Computed values

Calculations on CsRbZnO₂ [No. 12] with DFT (r2SCAN) yield a volume of 21 Å³/atom.
Calculations on CaPr2Pt2 [R-3] with DFT (r2SCAN) yield a volume of 26 Å³/atom.
With DFT (r2SCAN), we obtain for 1T-zirconium disulfide a volume of 24 Å³/atom.
With DFT (r2SCAN), we obtain for Ba₂Ni₂Ga₃Si [No. 8] a volume of 21 Å³/atom.
Calculations on BaCl₂·H₂O [No. 62] with DFT (r2SCAN) yield a volume of 19 Å³/atom.
Calculations on TiNiPt₂ [No. 139] with DFT (PBE) yield a volume of 14 Å³/atom.
Calculations on LuNiGa₅ [No. 123] with DFT (r2SCAN) yield a volume of 17 Å³/atom.
With r2SCAN+rVV10, we obtain for Zr2AlSb3 [P-4m2] a volume of 22 Å³/atom.
With DFT (r2SCAN), we obtain for Cu3PSe4 [Pmn21] a volume of 20 Å³/atom. Experiment gives it a volume of 20.45 Å³/atom (diffraction).
With DFT (r2SCAN), we obtain for AlSi38BC38N2 [Pm] a volume of 10 Å³/atom.
With vdW-DF3-opt2, we obtain for AsTeI [P63mc] a volume of 32 Å³/atom.
With DFT (r2SCAN), we obtain for KZnP [No. 198] a volume of 24 Å³/atom. As measured, KZnP (P63/mmc) has a volume of 24.48 Å³/atom (diffraction).
With r2SCAN+rVV10, we obtain for PbGaNbO6 [P312] a volume of 12 Å³/atom.
With DFT (r2SCAN), we obtain for La₄N₂Te₃ [No. 12] a volume of 29 Å³/atom.
Calculations on Li₂EuSiS₄ [No. 121] with DFT (r2SCAN) yield a volume of 20 Å³/atom.
With r2SCAN+rVV10, we obtain for BaGa2SiTe6 [C2/c] (no spin) a volume of 35 Å³/atom.
With DFT (r2SCAN), we obtain for Rb2Zn2O3 [P21/c] a volume of 16 Å³/atom.
Calculations on RhZn₂ [No. 62] with DFT (r2SCAN) yield a volume of 14 Å³/atom.
Calculations on Pb₄ZnF₁₀ [No. 139] with DFT (r2SCAN) yield a volume of 15 Å³/atom.
With BEEF-vdW, we obtain for NiBe4Al [F-43m] a volume of 9 Å³/atom.
With DFT (r2SCAN), we obtain for Nb₃V₂Ge₃ [No. 193] a volume of 15 Å³/atom.
With DFT (r2SCAN), we obtain for aluminium vanadate [No. 2] a volume of 12 Å³/atom.
Calculations on protactinium pentoxide [No. 15] with DFT (PBE) yield a volume of 16 Å³/atom.
With r2SCAN+rVV10, we obtain for RbKZrO₃ [No. 12] a volume of 16 Å³/atom.
Calculations on Ba₃Sc₂O₅I₂ [No. 139] with DFT (r2SCAN) yield a volume of 22 Å³/atom.
Calculations on ThZnSbN [No. 129] with DFT (r2SCAN) yield a volume of 21 Å³/atom.
With r2SCAN+rVV10, we obtain for MoPt [Pmma] a volume of 15 Å³/atom.
Calculations on BaIr2P2 [I4/mmm] with DFT (PBE) yield a volume of 20 Å³/atom. As measured, BaIr2P2 (I4/mmm) has a volume of 19.58 Å³/atom (diffraction).
With DFT (r2SCAN), we obtain for La₂Ir₂Al [No. 64] a volume of 22 Å³/atom.
Calculations on sodium indate [No. 166] with DFT (r2SCAN) yield a volume of 12 Å³/atom.
Calculations on YPd₂Al₃ [No. 191] with DFT (r2SCAN) yield a volume of 17 Å³/atom.
With DFT (r2SCAN), we obtain for CaDy₂ThS₆ [No. 11] a volume of 23 Å³/atom.